First-principles data

At the r2SCAN meta-GGA level, rhombohedral HfNbSi2 (R-3m, No. 166) (remark: without LO-TO splitting) shows a highest Γ-point phonon frequency of 377 cm^-1.

At the rev-vdW-DF2 level, cubic BN shows an isotropic average of the lattice thermal conductivity tensor at 300 K of 818.5 W/(m·K) and a direction-averaged lattice contribution to the thermal conductivity at 300 K with every element isotopically pure of 1732 W/(m·K). Experimentally, BN (F-43m) has a thermal conductivity of 760 W/(m K) (300 K).